DFT results

Q: What does rev-vdW-DF2 give for a sheet of germanium carbide in P-6m2, #187 (3-layer) (remark: without LO-TO splitting)?
A: The highest phonon wavenumber at q = 0 (without LO–TO splitting) is 841 cm⁻¹.

Task: estimate the r2SCAN result for the (010) surface of Na2AgIn3S6 in C2/m (5.7 Å film).
Answer: E_vac − E_CBM 3.34 eV

Q: What does LDA give for the (10-10) facet of wurtzite magnesium telluride in P6_3mc, #186 (t_film = 16.0 Å)?
A: The E_vac − E_CBM is 3.93 eV.

Task: estimate the PBE+D3(BJ) result for Sb2SeS2 in Pnma, #62.
Answer: harmonic average of the effective mass of holes over crystal directions 1.475 mₑ and mixing energy relative to Sb2Se3 and Sb2S3 in the Pnma structure 2.005 meV atom⁻¹

Q: What does PBE give for Ge replacing Ga in InGaO3 in P6_3/mmc, #194 (1/6 substitution)?
A: The substitutional energy is 1.42 eV.

Q: What does LDA give for Co replacing Ni in NbNiSi in F-43m, #216 (25% Co doping)?
A: The unit-cell parameter a is 5.569 angstrom, the avg. dopant–NN distance (8 neighbors) is 2.399 angstrom and the atomic volume change ΔΩ/Ω_0 is -0.513 %.

Q: What does revPBE give for the (100) facet of hafnium oxide in P4_2/nmc, #137 (t_film = 9.0 Å)?
A: The E_vac − E_CBM is 1.62 eV.
In the lab, HfO2 (phase not stated) shows an electron affinity of 2.7 eV.

Task: estimate the SevenNet-0 (machine-learned potential) result for Ga replacing In in Zr2InC MAX phase in P6_3/mmc, #194 (1/8 substitution).
Answer: substitutional energy -0.06 eV

Task: estimate the PBEsol result for ordered Al0.5In0.5Sb in P4/mmm, #123.
Answer: volume 25.4 Å³/atom

Q: What does PBE give for Mn replacing Bi in a sheet of BiSbSe3 (14.3% Mn doping)?
A: The calculated widest gap in the density of states around E_F is 0.330 eV and the calculated gap between the highest occupied and lowest unoccupied levels is 0.000 eV.

Task: estimate the PBEsol result for the (110) facet of Ru2Co3Si5 in P4/mmm, #123 (t_film = 6.1 Å).
Answer: electron work function 4.91 eV

Q: What does PBEsol give for a neutral Sb interstitial in hexagonal Li3Sb in P63/mmc (24-atom cell)?
A: The largest atomic shift in the host crystal is 2.273 angstrom.

Task: estimate the LDA result for the (010) facet of ordered Ta0.5Nb0.5WO4 in Cmmm, #65 (t_film = 10.4 Å).
Answer: calculated E_g 0.00 eV

Q: What does PBEsol give for Ta replacing Hf (site 2 of 4) in Hf4TiC2N3 in Cm, #8 (1/12 substitution)?
A: The density of states within about 0.4 eV of the Fermi energy is 0.261 states/eV per atom.

Task: estimate the r²SCAN+rVV10 result for the (110) surface of PbTe in Fm-3m (13.5 Å film).
Answer: E_vac − E_CBM 3.89 eV
In experiments on PbTe (Fm-3m), the electron affinity is 4.6 eV (photoemission).

Q: What does r²SCAN0 give for a neutral Al-on-Ga antisite in ordered AlIn0.5Ga0.5O3 in R3, #146 (40-atom supercell)?
A: The calculated widest gap in the density of states around E_F is 6.236 eV and the calculated gap between the highest occupied and lowest unoccupied levels is 6.236 eV.

Q: What does PBE+D3(BJ) give for a sheet of NbMoS4 in C2/m (1 layer)?
A: The electron work function is 5.99 eV.

Q: What does Stillinger-Weber (force field) give for Zn3SSeTe in Cm?
A: The volume is 23.8 Å³/atom.

Q: What does PBEsol+D3 give for the (0001) facet of gallium arsenide in R-3m, #166 (t_film = 20.0 Å)?
A: The electron work function is 4.19 eV.
As measured, GaAs (F-43m) has a work function of 4.7 eV.

Q: What does PET-OMat-S (machine-learned potential) give for Ge2Sb2S5 in Cm?
A: The volume is 24.4 Å³/atom.

Task: estimate the PBEsol result for ε-Au3In.
Answer: unit-cell parameter a 4.707 angstrom, lattice constant b 5.911 angstrom and c lattice constant 5.144 angstrom
In experiments on it, a = 4.746, b = 5.864, c = 5.168 Å (X-ray diffraction, on the paper's own axes).

Q: What does LAK give for MgHf in R-3m?
A: The density of states within about 0.4 eV of the Fermi energy is 0.650 states/eV per atom.

Q: What does r²SCAN+SOC give for Ta substituting for W in W2B in I4/mcm (1 in 16)?
A: The density of states within about 0.4 eV of the Fermi energy is 0.475 states/eV per atom.

Q: What does PBE+D3(BJ) give for a sheet of NiClI in R3m, #160 (3-layer)?
A: The ⟨d_NN⟩ is 2.532 angstrom, the thickness between the outermost atoms is 14.94 angstrom and the average layer-to-layer distance is 6.058 angstrom.

Q: What does PBEsol give for HfNb3C4 in R-3m?
A: The unit-cell parameter a is 3.170 angstrom and the c lattice constant is 31.10 angstrom.

Task: estimate the optB88-vdW result for a neutral Ga vacancy (site 1 of 3) in monoclinic GaTe in C2/m (36-atom cell).
Answer: calculated widest gap in the density of states around E_F 0.234 eV and calculated gap between the highest occupied and lowest unoccupied levels 0.000 eV
As measured, undoped GaTe (monoclinic layered, C2/m) has a band gap of 1.66 eV (photoluminescence).

Q: What does LDA give for the (110) surface of CoAuCuIn in F-43m (6.4 Å film)?
A: The electron work function is 4.98 eV.

Task: estimate the HSE06 result for ordered Mg0.25Zn0.75SiN2 in P1, #1 (remark: doubtful: it includes the strain energy of another functional's geometry).
Answer: mixing energy relative to MgSiN2 and ZnSiN2 in the Pna21 structure -1.289 meV atom⁻¹

Q: What does r2SCAN give for Te substituting for Cl in orthorhombic CaCl2 in Pnnm (1 in 16)?
A: The total spin moment m_s of the cell is 1 μ_B and the maximum atom-resolved spin moment is 0.474 μ_B.

Task: estimate the LDA result for the (001) facet of cubic zirconium oxysulfide (t_film = 5.6 Å).
Answer: E_vac − E_CBM 3.43 eV

Q: What does PBEsol give for Fe3Co2 in I4/mmm, #139?
A: The unit-cell parameter a is 2.798 angstrom, the c lattice constant is 14.04 angstrom, the ρ is 8.620 g/cm³, the ⟨d_NN⟩ is 2.423 angstrom and the minimum nearest-neighbour distance is 2.422 angstrom.

Task: estimate the SevenNet-l3i5+D3(BJ) (machine-learned potential) result for elpasolite Cs2NaScF6 in Fm-3m.
Answer: frequency of the highest optical mode at Γ in the computed cell 465.7 cm⁻¹